formula	space group	experiment	theory	volume [Å³/atom]
Al2InP3	P3m1, No. 156	-	rVV10	20
MnNa2K4Cl8	I4/mmm, No. 139	-	DFT (PBEsol)	29
NbTa3AsP3	Cm, No. 8	-	DFT (PBE)	16
InGaSb2	P3m1	-	PET-MAD-S 1.6 (machine-learned potential)	32
Al3In3Cu2Co2	Pm, No. 6	-	revPBE	17
wurtzite ZnS	P63mc	volume = 19.81 Å³/atom (diffraction)	PET-OMat-S (machine-learned potential)	20
SnSiGeO6	P1, No. 1	-	SevenNet-l3i5 (machine-learned potential)	15
GeAs3	Im-3m, No. 229	-	DFT (PBE)	20
InTe	P63/mmc, No. 194	InTe (Fm-3m): volume = 29.22 Å³/atom (diffraction)	DFT (PBEsol)	30
BiIn	F-43m, No. 216	BiIn (P4/nmm): volume = 29.88 Å³/atom (diffraction)	DFT (PBE)	40
Al2GaAsSb2	Imm2, No. 44	-	DFT (PBEsol)	27
SnTi3Mg2O10	Cm, No. 8	-	SevenNet-l3i5 (machine-learned potential)	12
Pd4SiGe3	R3, No. 146	-	PET-OMAD-S (machine-learned potential)	15
tetragonal SiS2	-	volume = 21.34 Å³/atom (diffraction)	DFT (PBE)	23
scheelite-type ReNaO4	-	-	SevenNet-0 (machine-learned potential)	15
NaSr2LaTi4O12	P-42m	-	DFT (PBE)	12
AlIn4P3As2	R3m, No. 160	-	DFT (PBE)	26
NbBiTe4	Imma, No. 74	-	DFT (PBEsol)	32
IrCuAl4	I422	-	SevenNet-0 (machine-learned potential)	15
CoSb2Te4	R-3m	-	rev-vdW-DF2	27
PdIr3	Pm-3m, No. 221	-	DFT (PBEsol)	14
wurtzite ZnSe	P63mc	volume = 22.39 Å³/atom (diffraction)	PBE+D3(BJ)	23
W2NbCN2	C2, No. 5	-	PET-OMAD-S (machine-learned potential)	10
PbSeO3	P21/m, No. 11	volume = 16.00 Å³/atom (diffraction)	DFT-LDA	15